DFT results

According to r²SCAN, monoclinic Ag$_{3}$AuSn [Cm] has a density of 11.46 g/cm³, a mean distance to the nearest neighbour of 2.890 Å, a lattice constant a of 9.087 Å, a lattice constant b of 4.290 Å, a lattice constant c of 6.400 Å and a β of the conventional cell of 132.1 °. At the HISS+SOC level, In2GaAlSb4 [I-4] shows a calculated band gap of 0.89 eV. At the HSE06+D3 level, orthorhombic SiSSe [Ima2] (at 2 GPa) shows a volume of 24.3 Å³ per atom. At the r²SCAN level, rhombohedral HgPb$_{4}$S$_{5}$ [R$\bar{3}$m] shows a density of 7.773 g/cm³, a mean distance to the nearest neighbour of 2.926 Å, a lattice constant a of 4.172 Å, a lattice constant c of 50.59 Å and a mean distance from the Hg site to its 6 nearest neighbours of 2.821 Å. According to HISS, tetragonal RhSn$_{2}$ [I4/mcm] (+2% biaxial strain in the (001) plane) has a lowest optical phonon at the zone centre (negative if imaginary) of 79.57 cm⁻¹. At the HISS level, tetragonal ZrAg$_{2}$In$_{4}$ [P4/mmm] shows a calculated band gap of 0.00 eV. At the PET-OMat-S (machine-learned potential) level, trigonal In$_{4}$Al$_{2}$P$_{3}$As$_{3}$ [P3m1] (at 4 GPa) shows a lowest optical phonon at the zone centre (negative if imaginary) of 28.17 cm⁻¹. According to PBEsol, trigonal Rh$_{2}$In$_{2}$Sn [P$\bar{3}$m1] (+1.5% biaxial strain in the (0001) plane) has a density of states within about 0.2 eV of the Fermi level of 0.461 states/eV per atom, an energy relative to the unstrained cell of 6.403 meV/atom and a mean in-plane stress, positive in tension of 3.549 GPa. At the rSCAN level, rhombohedral Ba$_{2}$PdCu [R3m] shows a calculated band gap of 0.00 eV. At the r²SCAN+SOC level, WNbC [P-3m1] shows a volume of 13.2 Å³ per atom. According to HSE06+D3(BJ), trigonal GeP [P$\bar{3}$m1] has a calculated band gap of 0.00 eV. In experiments on GeP (C2/m), the band gap is 0.9 eV. According to SevenNet-l3i5 (machine-learned potential), cubic TaCu$_{3}$ [Pm$\bar{3}$m] has a volume of 13.7 Å³ per atom. According to PET-OMat-S (machine-learned potential), monoclinic ZrO$_{2}$ (-1.2% uniaxial strain along [010]) has a mean lattice thermal conductivity at 300 K of 8.717 W/(m K) and a mean lattice thermal conductivity at 300 K with a single isotope of each element of 8.795 W/(m K). In experiments on unstrained ZrO2 (monoclinic, P21/c), the thermal conductivity is 7.1 W/(m K) (ceramic, 298 K). According to HSE06, Y4Zr [I4/m] has a formation energy of 0.13 eV per atom. At the rSCAN level, hexagonal NbPt$_{2}$ [P6/mmm] (at 12 GPa) shows a density of states within about 0.2 eV of the Fermi level of 1.080 states/eV per atom and a mean Fermi velocity of 4.634 10⁵ m/s. At the LDA level, rhombohedral Sn$_{2}$SeS$_{3}$ [R$\bar{3}$m] shows a calculated band gap of 0.41 eV. According to PBEsol, cubic Zn$_{7}$Rh [Fm$\bar{3}$m] has a calculated band gap of 0.00 eV. At the HSE06 level, tetragonal B$_{3}$As$_{2}$Sb [I$\bar{4}$m2] (+2% biaxial strain in the (001) plane) shows a calculated band gap of 1.23 eV. At the r²SCAN level, tetragonal MgCd$_{2}$HgS$_{4}$ [I$\bar{4}$2m] (-0.5% biaxial strain in the (001) plane) (remark: without LO-TO splitting) shows a highest zone-center phonon frequency of 348 cm⁻¹. According to SevenNet-0 (machine-learned potential), W2MoB2 [P4/mbm] has a lowest optical phonon at the zone centre (negative if imaginary) of 76.79 cm⁻¹. According to MACE-MPA-0 (machine-learned potential), trigonal SrZnSbH [P3m1] has an elastic constant C44 of 35.96 GPa, a Poisson's ratio (Hill average) of 0.226, a longitudinal speed of sound in a polycrystal of 3.984 km/s, a transverse speed of sound in a polycrystal of 2.369 km/s and an elastic Debye temperature of 281.9 K. According to rigid-ion Morse (force field), zircon (ZrSiO$_{4}$) has a volume of 10.9 Å³ per atom. Experimentally, it has a volume of 10.88 Å³/atom (diffraction). According to rVV10, orthorhombic TlHIBr [Ima2] has an energy of mixing from TlHBr2 and TlHI2 in the I4/mcm structure of 1.864 meV/atom. According to r²SCAN, monoclinic AlVO$_{4}$ [P2/c] (remark: doubtful) has a hole mass (harmonic mean over directions) of 1.044 m_e.